First-principles data

crystal, symmetry, case, method, remark, result, observed
HfTi4C4P, I4/mmm, on the lattice of HfZr4C4P, GGA-PBEsol, -, calculated band gap 0.0 eV, -
hafnium molybdenum selenide (Hf3MoSe6), No. 148, -, SevenNet-l3i5 (machine-learned potential), -, elastic constant C44 55.53 GPa; Poisson's ratio (Hill average) 0.272; longitudinal speed of sound in a polycrystal 3.826 km/s; transverse speed of sound in a polycrystal 2.143 km/s; elastic Debye temperature 252.8 K, -
S4Te2Ti3, No. 164, under biaxial strain of -1.5% in the (0001) plane, r²SCAN+D3(BJ), -, lattice constant a 3.457 Å; lattice constant c 18.40 Å; density 4.595 g/cm³; mean distance to the nearest neighbour 2.482 Å; shortest distance from Ti to its first shell of neighbours 2.376 Å; longest distance from Ti to its first shell of neighbours 2.433 Å, -
AgClH2O, No. 51, "under biaxial strain of +2% in the (001) plane, other dimensions fixed", GGA-PBEsol, -, calculated smallest direct gap 1.397 eV, -
Fe2Pt5Zn, I4/mmm, -, DFT-LDA, -, magnetic moment 0.8 μB/atom, -
C2H10N2OS3W, No. 14, -, HSE06+D3, -, volume 12 Å³/atom, "volume = 11.75 Å³/atom (293 K, diffraction)"
C7Cr3Mo3N5W6, No. 1, under biaxial strain of +0.5% in the (001) plane, r2SCAN meta-GGA, -, lattice constant a 4.949 Å; lattice constant b 4.949 Å; lattice constant c 11.13 Å; density 11.96 g/cm³; mean distance to the nearest neighbour 2.117 Å; shortest distance from W to its first shell of neighbours 2.138 Å, -
TaPt7, Fm-3m, -, GFN1-xTB (tight binding), without LO-TO splitting, highest zone-center phonon 171 cm-1, -
Ge3Pt4SiZr4, No. 6, -, HISS, -, calculated band gap 0.0 eV, -
intermetallic CoNi2Sn3, No. 164, -, GGA-PBEsol, -, lowest optical phonon at the zone centre (negative if imaginary) 56.67 cm⁻¹, -
Cu2Se2SnTe2Zn, No. 1, -, PET-OMat-S (machine-learned potential), -, volume 27 Å³/atom, -
ruthenium tungsten oxide (RuWO5), No. 38, -, PET-OMat-S (machine-learned potential), -, shear modulus (Hill average) 86.39 GPa; Young's modulus (Hill average) 224.5 GPa; Poisson's ratio (Hill average) 0.299; longitudinal speed of sound in a polycrystal 6.828 km/s; transverse speed of sound in a polycrystal 3.655 km/s; elastic Debye temperature 511.8 K, -
BrIrSe, No. 59, -, GGA-PBEsol, doubtful: it includes the strain energy of another functional's geometry, formation energy -0.3 eV/atom, -
Al2FeIr2MnTi2, No. 115, -, DFT-LDA, -, volume 13 Å³/atom, -
BeGe2N4Zn, No. 40, -, GGA-PBEsol, -, hole mass (harmonic mean over directions) 0.949 m_e, -
molybdenum iron boride (MoFe2B4), No. 71, under biaxial strain of -1% in the (001) plane, r2SCAN meta-GGA, -, lattice constant a 2.973 Å; lattice constant b 3.014 Å; lattice constant c 12.73 Å; density 7.302 g/cm³; mean distance to the nearest neighbour 1.946 Å; shortest distance from Mo to its first shell of neighbours 2.309 Å, "MoFe2B4 (Immm): a = 2.987, b = 3.097, c = 12.75 Å (single crystal, 293 K, single-crystal X-ray diffraction, on the paper's own axes)"